Computed values

- LiFe6Si4 (R-3m): PET-OMat-S (machine-learned potential) bulk modulus B 182 GPa
- AgCuAl2O4 (P-6m2): SevenNet-l3i5 (machine-learned potential) bulk modulus B 157 GPa
- potassium hydride (Fm-3m): DFT-PBEsol bulk modulus B 15 GPa; vs experiment: bulk modulus = 15.6 GPa (powder, high-pressure X-ray diffraction)
- magnesium cadmium zinc telluride MgCdZnTe3 (P63mc): DFT-PBEsol bulk modulus B 41 GPa
- MoSeTe (P63mc): rVV10 bulk modulus B 45 GPa
- ordered Sn0.5Ge0.25Si0.25 (P-4m2): LAK bulk modulus B 54 GPa
- HfTi2Ni3Sn3 (Imm2): SevenNet-0 (machine-learned potential) bulk modulus B 132 GPa
- MnFeCo6Pt2Ni6 (I-42m): MACE-MPA-0 (machine-learned potential) bulk modulus B 196 GPa
- intermetallic Ta2Nb4HgSn (Pm): SevenNet-l3i5 (machine-learned potential) bulk modulus B 172 GPa
- SbTaS2Se2 (P-6m2): PBE+D3(BJ) bulk modulus B 44 GPa
- Cd4MgZn3Te8 (I-4m2): PET-OMAD-S+D3(BJ) (machine-learned potential) bulk modulus B 47 GPa
- Nb3CN2 (P6322): PET-OMAD-S (machine-learned potential) bulk modulus B 299 GPa